Calculated properties

PBEsol gives a hexagonal Be(11-20) slab (space group P63/mmc, hexagonal) (3.4 Å film) a work function Φ of 4.56 eV. As measured, Be (P63/mmc) has a work function of 5 eV (photoelectric effect).
LDA gives a (010)-oriented film of ReTi (about 9 Å thick ({110} on the underlying cubic axes), with Hf for the outermost Ti) a work function Φ of 4.66 eV.
PBE predicts that a fluorite-type Ga2Pt(110) slab (space group Fm-3m, cubic) (4.2 Å film) has a work function Φ of 4.47 eV.
LDA predicts that an orthorhombic Co2VTiSi2(100) slab (space group Pmn21, orthorhombic) (5.4 Å film) has a work function Φ of 4.88 eV.
PBE predicts that a (001)-oriented film of FeMo2 (about 13 Å thick ({110} on the underlying cubic axes), with W for the outermost Mo) has a work function Φ of 5.20 eV.
r2SCAN gives a neutral P vacancy (site 2 of 5) in a sheet of Ge5SiAsP5 (36-atom cell) (remark: doubtful) a work function Φ of 5.09 eV.
vdW-DF-C09 gives a MnP-type NiSi(100) slab (7.8 Å film) a work function Φ of 4.81 eV. In experiments on NiSi (Pnma), the work function is 4.7 eV.
PBEsol predicts that an orthorhombic AlFe2B2(100) slab (space group Cmmm, orthorhombic) (4.3 Å film) has a work function Φ of 4.78 eV.
LDA gives a trigonal WRuN2(11-20) slab (space group P3m1, trigonal) (4.2 Å film) a work function Φ of 4.31 eV.
PBE gives a rock-salt TiN(001) slab (19.1 Å film) a work function Φ of 2.92 eV. Measurements on TiN (Fm-3m) find a work function of 4.7 eV.
PBE gives a cubic CuZnNi2(110) slab (space group Fm-3m, cubic) (6.0 Å film) a work function Φ of 4.85 eV.
r2SCAN gives a trigonal Zr2HfCN2(10-10) slab (space group P-3m1, trigonal) (11.2 Å film) a work function Φ of 3.53 eV.
PBE gives a tetragonal NiPt2Fe(110) slab (space group P4/mmm, tetragonal) (5.8 Å film) a work function Φ of 5.10 eV.
PBE gives a cubic Te(001) slab (space group Pm-3m, cubic) (16.0 Å film) a work function Φ of 4.62 eV. As measured, Te (P3121) has a work function of 4.7 eV (contact potential).
PBE gives Ga(Sn) (site 1 of 2) in a sheet of Sn3Se2S4 (1 in 12) a work function Φ of 6.49 eV.
HSE06 predicts that a sheet of Mo2Te3Se (remark: doubtful: this k-mesh is coarse for a metal) has a work function Φ of 4.45 eV.
r2SCAN predicts that a (10-10)-oriented film of GaTi2 (about 8 Å thick, with Tl for the outermost Ga) has a work function Φ of 4.20 eV.
AM05 gives a tetragonal CuCa2O2Cl2(100) slab (space group I4/mmm, tetragonal) (9.5 Å film) a work function Φ of 4.30 eV.
PBEsol predicts that the (10-10) surface of Ti2NbAl3 (space group P-3m1) (15.6 Å film) has a work function Φ of 4.09 eV.
r2SCAN predicts that an AlV2C MAX phase(11-20) slab (space group P63/mmc, hexagonal) (5.8 Å film) has a work function Φ of 3.96 eV.
PW91 predicts that the (100) surface of GePb2 (space group I-4m2) (7.0 Å film) has a work function Φ of 3.92 eV.
PBEsol predicts that a (001)-oriented film of YSb (about 9 Å thick, with Lu for the outermost Y) has a work function Φ of 4.08 eV.
r2SCAN gives the (11-20) surface of TiTaCN (space group R3m) (7.7 Å film) a work function Φ of 3.51 eV.
PBE+D3(BJ) predicts that a freestanding sheet of CdPbTe2 (remark: doubtful) has a work function Φ of 2.70 eV.
PBEsol gives an orthorhombic PdCo2(001) slab (space group Immm, orthorhombic) (15.8 Å film) a work function Φ of 4.34 eV.
PBEsol gives a (001)-oriented film of Ir (about 10 Å thick, with Pt for the outermost Ir) a work function Φ of 5.66 eV.
PBE gives an ε-Fe(0001) slab (7.6 Å film) (remark: doubtful) a work function Φ of 5.14 eV. Experimentally, Fe (Im-3m) has a work function of 4.31 eV (average of many determinations).
LDA predicts that a freestanding sheet of tetragonal Ni2SSe (space group P4mm, tetragonal) (5 layers) (remark: doubtful) has a work function Φ of 4.79 eV.
PBE+D3 gives a sheet of 2H-LaBr2 (space group P63/mmc) (2 layers) a work function Φ of 4.05 eV.
revPBE+D3(BJ) predicts that the (111) surface of Au (space group Fm-3m) (21.2 Å film) has a work function Φ of 5.12 eV. In the lab, it shows a work function of 5.31 eV ((111) face).
PBE predicts that a rhombohedral CSi3(11-20) slab (space group R3m, rhombohedral) (5.1 Å film) has a work function Φ of 5.03 eV.
PBEsol gives the (001) surface of Si2C (space group Fd-3m) (6.1 Å film) a work function Φ of 3.86 eV.